WMo (Cmm2) (+2% biaxial strain in the (001) plane) was studied in EAM (force field), where its average volume per atom equals 16.2 Å^3/atom.

V3B4 (Immm) (under an applied pressure of 4 GPa) was studied in r²SCAN-L, where its average volume per atom equals 8.4 Å^3/atom. As measured, V3B4 (Immm) at ambient pressure has a volume of 8.62 Å³/atom (295 K, diffraction).

Within HSE06 hybrid DFT, rutile SnO2 (P42/mnm) is found to have a computed electronic band gap of 2.90 eV. Experimentally, it has a band gap of 3.7 eV (n-type).

Within optPBE-vdW, Fe12Ga2SiGe (I4/mmm) (ferromagnetic) is found to have a density of states within about 0.4 eV of the Fermi energy of 0.959 states/eV per atom, a spin polarization around the Fermi energy of -11.94 % and a maximum atom-resolved spin moment of 2.478 Bohr magnetons.

Fe8Ag (I4/mmm) (-3.6% biaxial strain in the (001) plane, other dimensions held) was studied in r2SCAN meta-GGA, where its density of states within about 0.2 eV of the Fermi energy equals 0.576 states/eV per atom, its spin polarization around the Fermi energy equals -58.31 % and its maximum atom-resolved spin moment equals 2.649 Bohr magnetons.

Within PET-MAD-S 1.6 (machine-learned potential), Mg2Y6N (Fm-3m) is found to have a formation enthalpy of -0.46 eV per atom.

Within r2SCAN meta-GGA, IrCu5 (P4/mmm) is found to have an average volume per atom of 12.0 Å^3/atom.

Within HSE06 hybrid DFT, Cu4Ni2SiGeO10 (Cm) (uniaxial strain ∥ [001]: +2.25%) is found to have a maximum atom-resolved spin moment of 1.735 Bohr magnetons.

Within r2SCAN meta-GGA, CdHfF6 (P4/mmm) (-2.25% (001) biaxial strain) is found to have an average volume per atom of 18.7 Å^3/atom.

Within DFT (PBEsol), LiCd2AlTe4 (I-42m) is found to have a formation enthalpy of -0.52 eV per atom.

Within TPSSh, C10H8BrN3O2 (P21/m) (+2% (001) biaxial strain) is found to have a computed minimum direct band gap of 3.233 eV.

Within DFT (PBEsol), Pr2Ru2Al2C (C2/m) is found to have an average volume per atom of 18.4 Å^3/atom.

Within optB88-vdW, ZnGaAsS (R3m) (+0.8% (0001) biaxial strain) is found to have a computed electronic band gap of 0.75 eV.

CsKNa2Cd4P4 (I4mm) was studied in N12, where its computed minimum direct band gap equals 0.522 eV.

Within DFT-LDA, Co5Cu2Al7 (P4/mmm) is found to have a density of states within about 0.4 eV of the Fermi energy of 0.425 states/eV per atom.

Mg2Sc2MnS6 (C2/m) was studied in PBEsol+DMFT, where its maximum long-time d-shell magnetic moment in the paramagnetic phase equals 4.749 Bohr magnetons and its max. d-shell μ_inst equals 4.775 Bohr magnetons.